{"formula": "BNb6S3", "sg": "P6_322", "xc": "DFT-LDA", "E_f [eV/atom]": -0.77}
{"formula": "H12Li3Sr4", "sg": "I4/mmm", "xc": "r2SCAN meta-GGA", "E_f [eV/atom]": -0.50}
{"formula": "Cl6FeNb", "sg": "P1", "xc": "r2SCAN+U", "E_f [eV/atom]": -1.38}
{"formula": "F6MgRbY", "sg": "F-43m", "xc": "r2SCAN meta-GGA", "E_f [eV/atom]": -3.90}
{"formula": "CaK2SnTe4", "sg": "I-42m", "xc": "r2SCAN+rVV10", "E_f [eV/atom]": -1.08}
{"formula": "Ba3O8TaV", "sg": "P-3", "xc": "r2SCAN meta-GGA", "E_f [eV/atom]": -3.21}
{"formula": "BaNaP", "sg": "P-62m", "xc": "r2SCAN+rVV10", "E_f [eV/atom]": -0.99}
{"formula": "AgF6KNi2", "sg": "P4/mmm", "xc": "r2SCAN+U", "E_f [eV/atom]": -2.26}
{"formula": "Co3Si", "sg": "Fm-3m", "case": "no spin", "xc": "r2SCAN meta-GGA", "E_f [eV/atom]": 0.07}
{"formula": "VBr3", "sg": "R-3c", "observed": "VBr3 (R-3): formation enthalpy -433.5 kJ/mol (298 K)", "xc": "r2SCAN+U+rVV10", "E_f [eV/atom]": -0.96}
{"formula": "B2F10H2Mg", "sg": "P2_1/c", "xc": "r2SCAN+rVV10", "E_f [eV/atom]": -2.88}
{"formula": "LaV2B6", "sg": "Immm", "xc": "DFT (PBE)", "E_f [eV/atom]": -0.65}
{"formula": "ClCoCuS", "sg": "I2_12_12_1", "xc": "r2SCAN meta-GGA", "E_f [eV/atom]": -0.53}
{"formula": "S8Ta5", "sg": "P2/m", "case": "ISPIN = 1", "xc": "r2SCAN+rVV10", "E_f [eV/atom]": -1.22}
{"formula": "norsethite barium magnesium carbonate", "sg": "R-3m", "observed": "formation enthalpy -2351 kJ/mol (powder, 298.15 K, temperature dependence of the solubility product)", "xc": "r2SCAN+rVV10", "E_f [eV/atom]": -2.38}
{"formula": "BiHfO6Ta", "sg": "Pc", "xc": "r2SCAN meta-GGA", "E_f [eV/atom]": -2.83}
{"formula": "Tl2GeBr4Cl2", "sg": "Imm2", "xc": "rev-vdW-DF2", "E_f [eV/atom]": -0.81}
{"formula": "AgBiOSe", "sg": "P4/nmm", "xc": "HSE06+D3", "E_f [eV/atom]": -0.69}
{"formula": "BaIn2Ir", "sg": "Cmcm", "xc": "DFT (PBE)", "E_f [eV/atom]": -0.38}
{"formula": "Cl6CoCs2Li", "sg": "P-3m1", "xc": "r2SCAN+rVV10", "E_f [eV/atom]": -1.81}
{"formula": "(C2H6O)2(Br2)", "sg": "C2", "xc": "r2SCAN+D4", "E_f [eV/atom]": -0.36}
{"formula": "FeO3Rh", "sg": "R3c", "xc": "PBE+U", "E_f [eV/atom]": -1.32}
{"formula": "Zn2CoWO6", "sg": "R3", "xc": "r2SCAN+U", "E_f [eV/atom]": -1.80}
{"formula": "Br2NV", "sg": "C2/m", "xc": "HSE06+D3", "E_f [eV/atom]": -1.06}
{"formula": "Cs2Te4TiZn", "sg": "I-42m", "xc": "DFT (PBE)", "E_f [eV/atom]": -0.76}
{"formula": "strontium magnesium tetrafluoride (SrMgF4)", "sg": "Cmc2_1", "xc": "r2SCAN+rVV10", "E_f [eV/atom]": -4.06}
{"formula": "Ba2K2OTe2", "sg": "I4/mmm", "xc": "r2SCAN+rVV10", "E_f [eV/atom]": -1.88}
{"formula": "Nb2Mo2Co7Ga4", "sg": "P-421m", "xc": "r2SCAN meta-GGA", "E_f [eV/atom]": -0.18}
{"formula": "SbTeU", "sg": "P4/nmm", "xc": "DFT (PBE)", "E_f [eV/atom]": -0.56}
{"formula": "ordered W0.5Mo0.5O3", "sg": "Pc", "xc": "r2SCAN+U", "E_f [eV/atom]": -2.05}
{"formula": "Li2MnSiO4", "sg": "Pc", "xc": "r2SCAN+U", "E_f [eV/atom]": -2.62}
{"formula": "GdH2Rh", "sg": "P4/mmm", "xc": "r2SCAN meta-GGA", "E_f [eV/atom]": -0.64}